At the DFT (PBEsol) level, orthorhombic ordered MgSn0.5Ge0.5N2 (space group #31) (-0.5% [100] uniaxial strain) shows a calculated band-gap energy of 1.4 eV.
According to PET-OMat-S (machine-learned potential), kotulskite (palladium monotelluride) (space group #194) (-1.2% [1-100] uniaxial strain) has a strain energy of 0.541 meV/atom and a uniaxial stress σ (positive in tension) of -0.646 GPa.
According to DFT (PBEsol), TiTaSi (space group P4/nmm) has a density of states N(E) averaged over approximately E_F ± 0.4 eV of 0.571 states/eV per atom and a highest phonon frequency at q = 0 for the cell used in the calculation of 389.2 cm^-1.
At the r2SCAN meta-GGA level, Li3YSc2S3Te3 (space group P31m) (+0.8% biaxial strain in the (10-10) plane) shows a V/N of 25 Å³ per atom.
At the HSE06 hybrid DFT level, tetragonal WPt (space group #129) shows an elastic Debye temperature θ_D of 297.6 K.
At the r2SCAN meta-GGA level, orthorhombic RuPtO4 (space group #65) (4 GPa) shows a V/N of 11 Å³ per atom.
According to DFT (PBEsol), tetragonal AgIn5S8 (space group #111) has an average electron effective mass of 0.15 m_e. Experiment gives AgIn5S8 (alloy, Fd-3m) an electron mass of 0.2 m_e (fit to temperature-dependent Hall data).
According to AM05, tetragonal PdAl2Se4 (space group #121) has a formation energy from the elements of -0.5 eV/atom.
At the DFT (PBEsol) level, monoclinic ordered Ga0.25Al0.75As0.75Sb0.25 (space group #8) shows a bulk modulus of 66 GPa.
According to r²SCAN-L, rhombohedral ordered Cd0.75Zn0.25Se0.25Te0.75 (space group #160) has a calculated band-gap energy of 0.8 eV.
According to HSE06 hybrid DFT, CuTiSn (space group P63mc) has a calculated band-gap energy of 0.0 eV.
According to vdW-DF3-opt1, CaF2 (space group Fm-3m) (+1.12% shear strain between [110] and [001]) has a strain energy of 0.177 meV/atom and a tangential stress of 0.384 GPa.
According to DFT (PBEsol), Zn6HgS6Se (space group R3m) (remark: without LO-TO splitting) has a highest optical phonon frequency at Γ of 335 cm^-1.
At the DFT-LDA level, cubic barium hexafluorotitanate (space group #225) (remark: doubtful) shows an average electron effective mass of 4.21 m_e.
According to SevenNet-0 (machine-learned potential), orthorhombic ScNi4Ga (space group #65) (remark: without LO-TO splitting) has a highest optical phonon frequency at Γ of 366 cm^-1.
According to r2SCAN meta-GGA, trigonal ordered Mg0.5Cd0.25Zn0.25S (space group #156) has a calculated band-gap energy of 2.5 eV.
At the r²SCAN-L level, tetragonal LaRhPb3 (space group #107) shows a formation energy from the elements of -0.4 eV/atom.
According to DFT (PBEsol), orthorhombic Na2PbBr4 (space group #65) has a formation energy from the elements of -1.4 eV/atom.
At the r2SCAN meta-GGA level, RbMnSe2 (space group I-4m2) shows a V/N of 28 Å³ per atom.
According to HSE06 hybrid DFT, tetragonal Li5PS (space group #123) has a calculated band-gap energy of 2.2 eV.
According to DFT (PBEsol), triclinic ordered AgZnInSe2.5S0.5 (space group #1) (remark: doubtful: it relaxed to a cell whose proportions differ from the given one's by over 8%) has a V/N of 25 Å³ per atom.
At the HSE06 hybrid DFT level, SrCu2Ga3 (space group P6/mmm) (remark: doubtful: it includes the strain energy of another functional's geometry) shows a formation energy from the elements of -0.3 eV/atom.
According to DFT-LDA, cubic Ba2AuP (space group #225) has a C44 of 24.33 GPa, a VRH Poisson's ratio of 0.269, a longitudinal acoustic velocity (polycrystalline average) of 3.384 km/s, a polycrystalline shear wave velocity of 1.902 km/s and an elastic Debye temperature θ_D of 206.5 K.
According to r2SCAN meta-GGA, rhombohedral GaAsO3 (space group #160) has an ε_s of 9.